First-principles data

crystal & space group & system & experimental value & method & remark & result \\
\hline
FeSn2 & Fddd & - & - & SCAN+rVV10 & - & magnetic moment 0.8 μB per atom \\
carbon dioxide & No. 136 & - & CO2 (Pa-3): volume 14.82 Å³/atom (150 K, diffraction) & PBEsol+D3 & - & volume 13 Å³ per atom \\
ScTaO4 & P21 & +4.5% shear strain between [100] and [010] & - & r2SCAN & doubtful & hole mass (harmonic mean over directions) 3.359 m_e \\
Mg2Ga2O5 & P63/mmc & on the lattice of Mg2In2O5 & - & TASK & - & calculated band gap 2.9 eV \\